{"compound": "LuNbCo₄", "space_group": "F4̄3m, no. 216", "method": "MACE-MPA-0 (machine-learned potential)", "bulk elastic modulus [GPa]": 137}
{"compound": "PdAg₄Zn₄", "space_group": "I4/mmm, no. 139", "method": "DFT-PBEsol", "remark": "without LO-TO splitting", "top zone-centre optical mode [cm⁻¹]": 180}
{"compound": "LuCo3CuC", "space_group": "P6/mmm", "method": "DFT-r2SCAN", "lattice parameter a [angstrom]": 4.945, "lattice constant c [angstrom]": 6.615, "mass density [g/cm3]": 10.13, "nearest-neighbor distance averaged over all atoms [angstrom]": 2.166, "distance from lutetium to the closest atom in its first coordination shell [angstrom]": 2.790, "longest Lu–neighbour distance in the first coordination sphere [angstrom]": 3.308}
{"compound": "AgAuZnSiSe4", "space_group": "I-4", "method": "HLE16", "calculated band-gap energy [eV]": 1.03}
{"compound": "anti-NiAs-type niobium nitride", "system": "+3% uniaxial strain along [11-20]", "method": "DFT-PBEsol", "average DOS within approximately ±0.2 eV of the Fermi level [states/eV per atom]": 0.220, "mean carrier speed at the Fermi energy [10⁵ m/s]": 4.744, "elastic strain energy [meV atom⁻¹]": 14.43, "uniaxial normal stress (compression negative) [GPa]": 14.47}
{"compound": "ScAlTe3", "space_group": "Cmc21", "method": "r2SCAN+rVV10", "calculated smallest valence-to-conduction band gap at the same k-point [eV]": 0.951}
{"compound": "V₃Mo₃Ge₂", "space_group": "Pmm2, no. 25", "method": "AM05", "average DOS within approximately ±0.2 eV of the Fermi level [states/eV per atom]": 0.420}
{"compound": "HfAgSi₂", "space_group": "P4/nmm, no. 129", "method": "SevenNet-l3i5 (machine-learned potential)", "elastic constant C44 [GPa]": 45.17, "Poisson's ratio ν_H in the Hill approximation": 0.337, "polycrystalline longitudinal elastic wave velocity v_l [km/s]": 4.663, "transverse sound velocity v_t of the polycrystalline aggregate [km/s]": 2.315, "Debye temperature from elastic constants [K]": 300.4}
{"compound": "ErZrCo₂", "space_group": "P4/mmm, no. 123", "method": "PBEsol+SOC", "net spin moment [μ_B/atom]": 0.87}
{"compound": "PbZnSe₂", "space_group": "Pmmn, no. 59", "method": "rev-vdW-DF2", "lattice parameter a [angstrom]": 4.269, "cell length b [angstrom]": 4.301, "lattice constant c [angstrom]": 11.85, "mass density [g/cm3]": 6.573, "nearest-neighbor distance averaged over all atoms [angstrom]": 2.700}
{"compound": "YCuZnAl₂", "space_group": "I4mm, no. 107", "method": "OFR2", "average DOS within approximately ±0.2 eV of the Fermi level [states/eV per atom]": 0.368}
{"compound": "BePb₃S₄", "space_group": "I4̄2m, no. 121", "method": "GLLB-SC", "conduction-band effective mass [mₑ]": 0.94}
{"compound": "FePtCu2", "space_group": "I-4m2", "method": "DFT-HSE06", "average DOS within approximately ±0.2 eV of the Fermi level [states/eV per atom]": 0.203, "degree of spin polarisation around E_F [%]": -4.39, "max. atomic spin moment m_s [Bohr magnetons]": 3.469}
{"compound": "TiMoPtSi₃", "space_group": "Amm2, no. 38", "system": "-1.2% uniaxial strain along [001]", "method": "PET-OMAD-S (machine-learned potential)", "average volume per atom [A^3/atom]": 14.1}
{"compound": "CaCe₂O₄", "space_group": "Fd3̄m, no. 227", "method": "PBEsol+SOC", "calculated band-gap energy [eV]": 0.00}
{"compound": "HfVNi₄", "space_group": "Pmmn, no. 59", "method": "PET-OMat-S (machine-learned potential)", "formation energy from the elements [eV atom⁻¹]": -0.32}
{"compound": "Zr₂PbP", "space_group": "P6₃/mmc, no. 194", "method": "DFT-r2SCAN", "average volume per atom [A^3/atom]": 21.8}
{"compound": "Pb₂KCuS₂F₂", "space_group": "P4̄m2, no. 115", "method": "DFT-r2SCAN", "mass density [g/cm3]": 6.377, "nearest-neighbor distance averaged over all atoms [angstrom]": 2.657, "lattice parameter a [angstrom]": 4.183, "lattice constant c [angstrom]": 9.215, "avg. NN distance at the K site (8 neighbors) [angstrom]": 2.866}
{"compound": "LiIn₅S₄Se₄", "space_group": "P4̄2m, no. 111", "system": "-2% uniaxial strain along [110]", "method": "evGW0@r2SCAN", "calculated band-gap energy [eV]": 2.33}
{"compound": "C₉H₁₁NO₃", "space_group": "P1, no. 1", "observed": "a = 4.801, b = 6.552, c = 7.505 Å (single crystal, 173 K, single-crystal X-ray diffraction, on the paper's own axes)", "method": "HSE06+D3", "remark": "doubtful: two programs disagree under rVV10", "lattice constant c [angstrom]": 7.374}
{"compound": "Cr₂Co₃Cu", "space_group": "P4/mmm, no. 123", "method": "DFT (LDA)", "average DOS within approximately ±0.2 eV of the Fermi level [states/eV per atom]": 1.226, "max. atomic spin moment m_s [Bohr magnetons]": 0.016}
{"compound": "Zr3Nb3Ir2", "space_group": "Pmm2", "system": "on the lattice of Ti3Nb3Ir2", "method": "DFT-PBEsol", "calculated band-gap energy [eV]": 0.00}
{"compound": "WSSe", "space_group": "P3m1, no. 156", "system": "+0.75% biaxial strain in the (0001) plane", "method": "r2SCAN+D3(BJ)", "hole eff. mass (directional harmonic avg.) [mₑ]": 0.801, "elastic strain energy [meV atom⁻¹]": 1.747, "mean in-plane normal stress in the tension-positive convention [GPa]": 2.001}
{"compound": "NbS2", "space_group": "R-3m", "observed": "NbS2 (rhombohedral, R3m): density = 4.4 g/cm³ (298 K)", "method": "r2SCAN+D3(BJ)", "lattice parameter a [angstrom]": 3.370, "lattice constant c [angstrom]": 18.13, "mass density [g/cm3]": 4.385, "nearest-neighbor distance averaged over all atoms [angstrom]": 2.473, "distance from sulfur to the closest atom in its first coordination shell [angstrom]": 2.473, "longest S–neighbour distance in the first coordination sphere [angstrom]": 2.473}
{"compound": "PtRuF₆", "space_group": "P312, no. 149", "method": "DFT-PBEsol", "average volume per atom [A^3/atom]": 12.0}
{"compound": "calcium plumbate", "space_group": "I4/mmm, no. 139", "method": "DFT-HSE06", "mass density [g/cm3]": 5.542, "nearest-neighbor distance averaged over all atoms [angstrom]": 2.112, "lattice parameter a [angstrom]": 4.196, "lattice constant c [angstrom]": 11.96, "avg. NN distance at the Pb site (6 neighbors) [angstrom]": 2.099}
{"compound": "CdMnS₂", "space_group": "Cm, no. 8", "system": "+1% biaxial strain in the (100) plane, other dimensions held", "method": "SCAN", "conduction-band effective mass [mₑ]": 0.25}
{"compound": "NiMo7", "space_group": "P4/mmm", "system": "on the lattice of TiMo7", "method": "WC", "average DOS within approximately ±0.2 eV of the Fermi level [states/eV per atom]": 0.921}
{"compound": "Hf₂N₂Se", "space_group": "P6₃/mmc, no. 194", "method": "SevenNet-l3i5 (machine-learned potential)", "bulk elastic modulus [GPa]": 152}
{"compound": "IrAg2CuAl4", "space_group": "P3m1", "system": "+1.5% biaxial strain in the (0001) plane", "method": "vdW-DF-cx", "average DOS within approximately ±0.2 eV of the Fermi level [states/eV per atom]": 0.239}
{"compound": "TiTaIrNi₅", "space_group": "Pmm2, no. 25", "system": "-1% biaxial strain in the (010) plane", "method": "DFT-r2SCAN", "elastic strain energy [meV atom⁻¹]": 3.069, "mean in-plane normal stress in the tension-positive convention [GPa]": -4.069}
{"compound": "potassium astatide", "space_group": "P6₃/mmc, no. 194", "method": "DFT-HSE06", "mass density [g/cm3]": 3.392, "nearest-neighbor distance averaged over all atoms [angstrom]": 3.595, "lattice parameter a [angstrom]": 6.227, "lattice constant c [angstrom]": 7.262, "shortest K–X distance (X any atom) [angstrom]": 3.595}